When Ba2ZrTiO6 (space group Fm-3m, #225) (ε_[001] = -0.5%, uniaxial) is calculated with PBEsol, the mean atomic volume is 13.5 Å³ per atom.
Experiment gives ZrN (Fm-3m) a volume of 11.99 Å³/atom (diffraction). When rock-salt ZrN (space group Fm-3m) is calculated with r2SCAN, the mean atomic volume is 12.1 Å³ per atom.
We ran PBE on InAl2NAs2 (space group Imm2, #44) and found that its mean atomic volume is 20.2 Å³ per atom.
When IrCo2Al6 (space group P4/mmm, #123) (pressurized to 4 GPa) is calculated with LDA, the mean atomic volume is 14.6 Å³ per atom.
When W2Ni3Si (space group P6_3/mmc, #194) (ε_[0001] = -1%, uniaxial) is calculated with SevenNet-l3i5 (machine-learned potential), the mean atomic volume is 12.2 Å³ per atom.
When WMo3S6Se2 (space group P3m1, #156) is calculated with GFN1-xTB (tight binding) (remark: doubtful: it relaxed to a cell whose proportions differ from the given one's by over 8%), the mean atomic volume is 18.0 Å³ per atom.
We ran PBEsol on AuAlTe2 (space group R3m, #160) and found that its mean atomic volume is 30.2 Å³ per atom.
As measured, unstrained NiFe (P4/mmm) has a volume of 11.49 Å³/atom (diffraction). We ran PBE on NiFe (space group P-6m2, #187) (ε_[1-100] = -2.4%, uniaxial) and found that its mean atomic volume is 11.2 Å³ per atom.
When Hg7ZnSe3Te5 (space group R3m, #160) is calculated with PBEsol, the mean atomic volume is 31.6 Å³ per atom.
When Al2InN3 (space group Immm, #71) is calculated with PET-OMAD-S (machine-learned potential), the mean atomic volume is 9.8 Å³ per atom.
We ran SevenNet-l3i5+D3(BJ) (machine-learned potential) on ScIn3O6 (space group R3) and found that its mean atomic volume is 12.7 Å³ per atom.
We ran PBEsol on CoPtPdNi (space group Pm, #6) (biaxial ε_∥ = -0.5%, (001) plane) and found that its mean atomic volume is 12.7 Å³ per atom.